First-principles data

## BiSb3Te6, neutral Te vacancy (site 6 of 6) in a sheet, 20-atom cell
GGA-PBEsol results
remark: doubtful
valence band maximum below the vacuum level: 4.66 eV

## (101)-oriented tetragonal iron hemiboride surface, 4.8 Å thick layer
GGA-PBE results
DOS near E$_F$ (about ±0.2 eV): 0.792 states/eV per atom
spin polarisation near the Fermi level: -30.88 %
largest on-site spin moment: 2.689 μB

## Li$_4$NF (I4$_1$/a, tetragonal)
GGA-PBEsol results
E$_f$: -1.26 eV atom⁻¹

## ordered MoSe$_{1.5}$Te$_{0.5}$ (Cm, monoclinic), isolated sheet, layer count 2
DFT-LDA results
remark: doubtful
EA: 3.76 eV

## Zr$_2$GeSi$_3$N$_8$ (Pm, monoclinic)
MACE-MPA-0 (machine-learned potential) results
bulk modulus K: 113 GPa

## (11$\bar{2}$0)-oriented Al$_2$In$_3$P$_3$As$_2$ surface (R3m, rhombohedral), 6.2 Å thick layer
GGA-PBE results
EA: 4.67 eV

## MoFe$_3$ intermetallic (P6$_3$/mmc, hexagonal), (0001) surface, 4.0 Å thick layer
GGA-PBEsol results
average nearest-neighbor distance ⟨d$_{NN}$⟩: 2.357 Å
distance between the top and bottom atomic planes of the slab: 1.894 Å
shortest interatomic distance d$_{min}$: 2.350 Å

## ordered Hf$_{0.5}$Zr$_{0.5}$S$_2$, isolated sheet
HSE06 hybrid DFT results
calculated band gap: 1.91 eV

## Al$_2$In$_2$N$_3$As (Pm, monoclinic), Ge-for-As substitution, 1 of 4 replaced
GGA-PBEsol results
remark: doubtful
net spin magnetization integrated over the cell: 0.184 μB
largest on-site spin moment: 0.044 μB

## HfVO$_4$ (hafnium vanadium oxide) (Cmmm, orthorhombic), (010) surface, 13.2 Å thick layer
r2SCAN+D3(BJ) results
WF: 5.34 eV

## (11$\bar{2}$0)-oriented magnesium silicon nitride surface (P3m1, trigonal), 9.3 Å thick layer
PET-OMAD-S (machine-learned potential) results
surface energy γ: 0.92 J/m^2

## Heusler MnNi2Sb (Fm-3m), (110) surface, 4.2 Å film
GGA-PBEsol results
WF: 4.47 eV

## alpha-mercury diiodide, isolated sheet, layer count 2
HSE06@PBE results
valence band maximum below the vacuum level: 6.60 eV

## Mg$_2$ZnCl$_6$ (magnesium zinc chloride) (C2/m, monoclinic), isolated sheet, 1 monolayer
DFT-LDA results
cleavage energy E$_{cl}$: 0.15 J/m^2

## ordered Zr$_{0.5}$Ti$_{0.5}$N (C2/m, monoclinic)
GGA-PBEsol results
DOS near E$_F$ (about ±0.4 eV): 0.399 states/eV per atom

## rhombohedral lanthanum aluminum oxide (R$\bar{3}$c, rhombohedral)
GGA-PBEsol results
lattice parameter a: 5.353 Å
c lattice constant: 13.05 Å
ρ$_{calc}$: 6.583 g cm⁻³
average nearest-neighbor distance ⟨d$_{NN}$⟩: 2.016 Å
mean Al–neighbor distance (6 nearest neighbors): 1.899 Å
experiment: a = 5.366, c = 13.109 Å (rhombohedral perovskite, single crystal, 300 K, hexagonal setting, single-crystal XRD), density = 6.51 g/cm³ (rhombohedral perovskite)